Simulation summary

1. C17H10FN3O2 (space group P-1), at 4.5 GPa: GW (G0W0 from r2SCAN) calculated band-gap energy 3.72 eV
2. C28H15N5 (space group No. 2), under 1.5 GPa: HSE06+D3(BJ) (remark: doubtful) calculated band-gap energy 0.41 eV
3. Cd3Sn2SeTe4 (space group Imm2): HSE06 calculated band-gap energy 0.00 eV
4. ScPdLiAl (space group I-4m2): PBEsol bulk elastic modulus 98 GPa
5. CoIn4Ni2 (space group No. 166): MACE-MPA-0 (machine-learned potential) G_Hill 23.83 GPa, Hill-averaged Young's modulus 64.33 GPa, C11 98.74 GPa, C12 63.83 GPa, C13 56.08 GPa, C33 95.07 GPa
6. Ca4NiSe6 (space group No. 167): PET-OMAD-S (machine-learned potential) mean atomic volume 23.0 A^3/atom
7. H7K3Si (space group No. 127): r2SCAN calculated minimum direct band gap 3.582 eV
8. C13H12N2O2 (space group No. 2), +2.4% isotropic strain within the (001) plane: HSE06+D3 calculated minimum direct band gap 3.735 eV, m_h* (harmonic average over directions) 4.878 mₑ, ΔE vs. the undeformed cell -0.186 meV per atom, average in-plane stress (tensile positive) 0.254 GPa
9. xenon(II) chloride (space group No. 139): LDA E_f -0.14 eV atom⁻¹
10. cesium tribromocuprate(II) (space group No. 139), +0.8% uniaxial strain parallel to [001]: r2SCAN mean atomic volume 31.1 A^3/atom; vs measured: unstrained CsCuBr3 (C2221): volume = 30.98 Å³/atom (diffraction)
11. zinc aluminate spinel (space group No. 227), shear strain of +1.5% between the [001] and [110] directions: GW (G0W0 from r2SCAN) calculated band-gap energy 6.83 eV
12. CdCu4S4Se4Si2Zn (space group No. 1), -0.5% uniaxial strain parallel to [010]: PBEsol m_h* (harmonic average over directions) 0.351 mₑ, ΔE vs. the undeformed cell 0.146 meV per atom, uniaxial stress σ (positive in tension) -0.417 GPa